DFT results

DFT (r2SCAN) gives GeTaP3O12 in No. 161 (remark: has imaginary modes; without LO-TO splitting) a highest phonon wavenumber at q = 0 (without LO–TO splitting) of 1291 cm-1. HSE06 + SOC predicts that p-type transport in Cr2BiAgO8 in No. 82 (remark: The holes are so heavy that they may hop rather than move in bands, which the calculation assumes) has a Seebeck coefficient (1e+18 cm⁻³ doping, 600 K) of 820 uV/K, a Seebeck coefficient (1e+19 cm⁻³ doping, 600 K) of 622 uV/K, a Seebeck coefficient (1e+20 cm⁻³ doping, 600 K) of 423 uV/K and a Seebeck coefficient (1e+21 cm⁻³ doping, 600 K) of 226 uV/K. DFT (r2SCAN) gives Pa3P4 in No. 220 an atomic volume of 20.4 A^3/atom. Measurements on it find a volume of 20.00 Å³/atom (diffraction). DFT (r2SCAN) predicts that Ga2Se3O12 in No. 148 (T/K = 300) has a lattice thermal conductivity along the a axis of 1.5 W m⁻¹ K⁻¹, a b-axis lattice thermal conductivity of 1.5 W m⁻¹ K⁻¹ and a lattice part of the thermal conductivity along c of 1.5 W m⁻¹ K⁻¹. r²SCAN+rVV10 gives Ga3InSe4 in No. 186 a mean on-site force constant Φii of In of 152 N/m, a mean on-site force constant Φii of Ga of 144 N/m and a mean on-site force constant Φii of Se of 125 N/m. r²SCAN + SOC gives CB electrons in Pd4TiZrHfAs4 in No. 6 (remark: The undoped crystal's own electrons and holes change the coefficient by 10 μV/K or more up to 10²⁰ per cm³ at 300 K, up to 10²¹ at 600 K and up to 10²¹ at 900 K, and the second set's often at heavier doping and lower temperature too. Those values, of which some even have their sign reversed, hang on the overlap, and on giving electrons and holes the same relaxation time. r2SCAN can close a real gap. HSE06 gives these bands no gap) a maximum power factor per unit relaxation time (PF/τ) at 300 K of 3.4 ×10¹⁰ W/(m K² s), a maximum power factor per unit relaxation time (PF/τ) at 600 K of 4.4 ×10¹⁰ W/(m K² s) and a maximum power factor per unit relaxation time (PF/τ) at 900 K of 1.8 ×10¹⁰ W/(m K² s). DFT (r2SCAN) gives NiAs-type CoSb in No. 194 a percent change in lattice parameter a per 1% change in volume of 0.37 and a percent expansion of the c axis for 1% volume expansion of 0.27. hybrid DFT (HSE06) gives CrYLaN4 in No. 11 a high-frequency relative permittivity of 6.45, a real part of the refractive index of 2.54, a birefringence of 0.042, a below-bandgap Fresnel reflectance of 0.189 and an αel of 15.6 Å³ per formula unit. DFT (r2SCAN) predicts that NaMg(SO4)F·2H2O in P21/m has a lattice vibrational free energy at 50 K of 149 meV atom⁻¹, a lattice vibrational free energy at 100 K of 147 meV atom⁻¹, a lattice vibrational free energy at 200 K of 140 meV atom⁻¹, a lattice vibrational free energy at 298 K of 127 meV atom⁻¹, a lattice vibrational free energy at 600 K of 59 meV atom⁻¹ and a lattice vibrational free energy at 1000 K of -77 meV atom⁻¹. DFT (r2SCAN) predicts that Ta3GdO9 in No. 12 (T/K = 600) has a median free path ℓ of the phonons that carry heat of 10 nm, a median group velocity vg of the heat carriers of 2.8 km/s and a median heat-carrier lifetime of 3.3 ps. DFT (r2SCAN) predicts that MoSBr in No. 216 (T/K = 300) has a phonon frequency below which 50% of the heat is carried of 52 cm-1 and a phonon frequency below which 90% of the heat is carried of 89 cm-1. DFT (r2SCAN) gives Ce4O4S3 in No. 55 (T/K = 300) a κph of 1.9 W m⁻¹ K⁻¹, a κ_lat without phonon-isotope scattering of 1.9 W m⁻¹ K⁻¹, a lattice thermal conductivity at a grain size of 100 nm of 1.5 W m⁻¹ K⁻¹, a phonon thermal diffusivity of 0.94 mm²/s, a CV per unit volume of 2.04 MJ/(m³ K) and a heat-capacity-weighted anharmonic linewidth-to-frequency ratio in percent of 3.2.